Simulation summary

With r2SCAN, we obtain for Ta2Ni3Si (tantalum nickel silicide) (P63/mmc) a bulk modulus of 240 GPa.
With r2SCAN, we obtain for intermetallic Cr8Ru16CuAl7 (Fm-3m) a bulk modulus of 228 GPa.
Experiment gives FeVO4 (P2/c) a bulk modulus of 174 GPa (high-pressure powder XRD). With r2SCAN+U, we obtain for iron(III) vanadate (Cc) a bulk modulus of 119 GPa.
Calculations on intermetallic TiMo4Fe3 (R-3m) with PBEsol yield a bulk modulus of 236 GPa.
Experimentally, NbO2 (phase not stated) has a bulk modulus of 236 GPa (298 K, adiabatic). With r2SCAN, we obtain for niobium dioxide (I41/a) a bulk modulus of 229 GPa.
With r2SCAN, we obtain for Zr2TiBe3Si3 (zirconium titanium beryllium silicide) (P-62m) a bulk modulus of 141 GPa.
Calculations on Fe3O2F5 (P21/c) with r2SCAN+U yield a bulk modulus of 91 GPa.
Calculations on intermetallic Mn4OsIr2Ga (Pmm2) with r2SCAN yield a bulk modulus of 188 GPa.
With r2SCAN, we obtain for intermetallic TiFeZn2 (F-43m) a bulk modulus of 114 GPa.
Calculations on Be2SiON2 (I-4m2) with r2SCAN yield a bulk modulus of 236 GPa.
Calculations on V6Sn2C (P-3m1) with PBEsol yield a bulk modulus of 169 GPa.
With PBEsol, we obtain for Li2NiSi2 (P-3m1) a bulk modulus of 69 GPa.
With r2SCAN, we obtain for LiFe4N4 (lithium iron nitride) (P21/m) a bulk modulus of 118 GPa.
With r2SCAN+U, we obtain for MgFe2Al2HfV2O12 (P1) a bulk modulus of 203 GPa.
With r2SCAN, we obtain for NbCr2C2 (niobium chromium carbide) (P-3m1) a bulk modulus of 172 GPa.
Calculations on YFeGeH (P4/nmm) with PBEsol yield a bulk modulus of 109 GPa.